Simulation summary

When orthorhombic P2S (space group C2221) is calculated with r2SCAN+rVV10, the mass per unit volume is 2.17 g/cm3, the ΔE vs. competing phases is 122 meV per atom and the cohesion energy is 3.39 eV per atom.

We ran r2SCAN+rVV10 on monoclinic Sb2BrClF4 (space group Pm) and found that its ΔHf is -1.94 eV per atom.

When orthorhombic lithium chromium oxide (Li2CrO3) (space group Fddd) is calculated with r2SCAN+U, the mass per unit volume is 3.78 g/cm3 and the ΔE vs. competing phases is 17 meV per atom.

We ran DFT (PBEsol) on MnP-type RhSi and found that its electron-phonon resistivity at 300 K is 57.0 uOhm cm. When RhSi (orthorhombic B31 (MnP type), Pnma) is measured, the resistivity is 109.2 μΩ cm (film, 300 K, van der Pauw transport).